Ni12Bi8O37 (space group #195), (100)-oriented surface by DFT (r2SCAN) → specific surface energy 0.8 J/m²
Ge2S3F2 (space group #161) by r²SCAN+rVV10 → mass density 2.88 g/cm3, formation energy with respect to competing phases 44 meV/atom, energy of cohesion 3.87 eV atom⁻¹
iron(III) oxide (space group #141) by r²SCAN+U → ΔE_f -1.6 eV atom⁻¹ [measured: Fe2O3 (R-3c): formation enthalpy -824.2 kJ/mol]
Mg4La3Sb5O21 (space group #1), (010)-oriented surface by DFT (r2SCAN) (remark: may be polar) → specific surface energy 1.4 J/m²
Ga4MnCo3Sr8As4O12 (space group #111) by DFT (r2SCAN) → shear modulus 57 GPa, Young's modulus E 142 GPa
Mo6AgTe6 (space group #12) by r²SCAN+rVV10 → atomic volume 25 Å³/atom [measured: volume 24.63 Å³/atom (diffraction)]
NiLi2GeO4 (space group #74) by r²SCAN+U → ΔE_f -1.9 eV atom⁻¹
VMn2I6 (space group #58) by hybrid DFT (HSE06) → average altermagnetic spin splitting (HSE06) 0.008 eV
CrInBa2N4 (space group #12) by DFT (r2SCAN) → calculated E_gap 0.9 eV
MoCoSrN3 (space group #2) by DFT (r2SCAN) → ΔE_f -0.6 eV atom⁻¹
MoHf3N6 (space group #206) by DFT (r2SCAN) → ΔE_f -1.4 eV atom⁻¹
Al4MnC4 (space group #194) by DFT (r2SCAN) → mass density 3.48 g/cm3, formation energy with respect to competing phases 179 meV/atom, energy of cohesion 5.36 eV atom⁻¹, electronic DOS g(E_F) 0.07 per eV per atom
BiSc2O5 (space group P21/c) by r²SCAN+rVV10 → atomic volume 13 Å³/atom
RuFe (space group #194) by DFT (PBEsol) → shear modulus 182 GPa, Young's modulus E 445 GPa
MgSi3 (space group Cmcm) by DFT (r2SCAN) → mass density 2.17 g/cm3, formation energy with respect to competing phases 81 meV/atom, energy of cohesion 3.92 eV atom⁻¹, electronic DOS g(E_F) 0.05 per eV per atom
Be4CuLi (space group #216) by DFT (r2SCAN) → shear modulus 120 GPa, Young's modulus E 261 GPa